## Mg₂CdSe₃ in Cc
N12-SX results
calculated lowest direct bandgap: 2.996 eV

## Cd₂HgO₃ (010) in Imm2, 5.4 Å slab
HISS+SOC results
calculated lowest direct bandgap: 1.891 eV

## GeO₂ (100) in Pnma, 9.7 Å slab
hybrid DFT (HSE06) results
calculated lowest direct bandgap: 4.682 eV
expt.: bulk GeO2 (rutile, P42/mnm): optical gap 5.35 eV (direct-allowed transition)

## ordered Hf₀.₂₅Zr₀.₇₅S₂ in P2/m
HSE03 results
calculated lowest direct bandgap: 1.654 eV
mh* (harmonic average over directions): 0.767 m₀

## Mg₂HfO₄ (100) in C2/m, 5.3 Å slab
hybrid DFT (HSE06) results
calculated lowest direct bandgap: 5.752 eV

## BaYNO (100) in Pca2₁, 10.7 Å slab
mBEEF results
calculated lowest direct bandgap: 1.375 eV

## Sr₂CrN₃ in P1̄
HISS results
calculated lowest direct bandgap: 2.578 eV

## CaSbO₄ (100) in P1̄, 15.4 Å slab
HSEsol results
calculated lowest direct bandgap: 4.023 eV

## Tl₂SeBr₆ (101) in I4/m, 5.9 Å slab
GAM results
calculated lowest direct bandgap: 2.068 eV

## BiSeBr in P3m1
sX-LDA results
calculated lowest direct bandgap: 1.745 eV
mh* (harmonic average over directions): 0.977 m₀
expt.: BiSeBr (Pnma): smallest direct gap 1.54 eV (film, room-temperature photoluminescence peak)

## Cd₂OTe (110) in I4̄2d, 4.1 Å slab
DFT (LDA) results
calculated lowest direct bandgap: 1.761 eV

## Rb2PdF3Cl in Amm2, (110) surface, 3.5 Å film
DFT (r2SCAN) results
calculated lowest direct bandgap: 2.486 eV

## RbAlSbH (112̄0) in R3m, 8.7 Å slab
DFT (r2SCAN) results
calculated lowest direct bandgap: 1.503 eV

## CdAl₄As₄Se (112̄0) in R3m, 8.1 Å slab
hybrid DFT (HSE06) results
calculated lowest direct bandgap: 2.193 eV

## HfGeO₄ (100) in P4/nbm, 10.2 Å slab
DFT (PBEsol) results
calculated lowest direct bandgap: 3.622 eV

## Rb₂CaBr₄ (010) in C2/m, 10.8 Å slab
HISS results
calculated lowest direct bandgap: 5.304 eV

## ordered Sn₀.₂₅Si₀.₂₅Ge₀.₅ (110) in Imm2, film thickness: 11.8 Å, termination: H
DFT (PBEsol) results
calculated lowest direct bandgap: 1.087 eV

## Ag2SeO4 in Fddd, (001) surface, 6.3 Å film
BLYP+D3(BJ) results
calculated lowest direct bandgap: 1.444 eV

## BaLa2SnO6 in P21/c, (001) surface, 4.4 Å film
HISS results
calculated lowest direct bandgap: 3.677 eV

## Na₂ZrTeO₆ (112̄0) in R3̄, 8.3 Å slab
DFT (PBEsol) results
calculated lowest direct bandgap: 1.885 eV

## GaO in Immm, (010) surface, 6.0 Å film
hybrid DFT (HSE06) results
calculated lowest direct bandgap: 3.184 eV

## NaMg₂InSe₄ (100) in I4̄2m, 15.6 Å slab
DFT (PBEsol) results
calculated lowest direct bandgap: 1.250 eV

## IrPTe (010) in Pca2₁, 12.1 Å slab
GW (G0W0@r²SCAN) results
calculated lowest direct bandgap: 1.376 eV

## TiHf₂S₆ in P3̄1m, freestanding sheet, 1L nanosheet
hybrid DFT (HSE06) results
calculated lowest direct bandgap: 2.094 eV